Simulation summary

## orthorhombic Pd3Pb2Sb in No. 36
r²SCAN+rVV10 results
calculated energy gap: 0.0 eV

## CdRh2O4 in Fd-3m
HSEsol results
calculated energy gap: 2.7 eV

## CdI2-type HfS2
HSE06 results
calculated energy gap: 1.9 eV
expt.: band gap 2.06 eV (20 K, transmittance and thermoreflectance)

## Ag2ZnIn2S5 in C2221
r2SCAN results
calculated energy gap: 1.1 eV

## monoclinic In2AlAsSe3 in No. 8
r²SCAN+rVV10 results
calculated energy gap: 0.9 eV

## Rb2SeO4 in Pnma
HSE06 results
calculated energy gap: 6.0 eV

## MnPtF6 in R-3
HSE06 results
calculated energy gap: 3.1 eV

## cubic Zr4Zn2N in No. 227
r2SCAN results
calculated energy gap: 0.0 eV

## tetragonal AgIn3P2Te2 in No. 115
HSE06 results
calculated energy gap: 0.7 eV

## svabite (Ca5(AsO4)3F)
r2SCAN results
calculated energy gap: 5.0 eV

## Ag2HgSiTe4 in I-42m
HSE06 results
calculated energy gap: 0.7 eV

## cubic Gd3ScO6 in No. 206
HSE06 results
calculated energy gap: 4.9 eV

## rhombohedral ZnGaAsS in No. 160
r2SCAN results
calculated energy gap: 1.5 eV

## PbCuAsO4 in P-1
HSEsol results
calculated energy gap: 3.4 eV

## orthorhombic Pb2ZrS4 in No. 55
HSE06 results
calculated energy gap: 1.6 eV

## ilmenite-type MgGeO3 in No. 148
r²SCAN+U results
calculated energy gap: 4.9 eV
expt.: MgGeO3 (Pbca): optical gap 5.68 eV (polycrystal, 295 K, diffuse reflectance)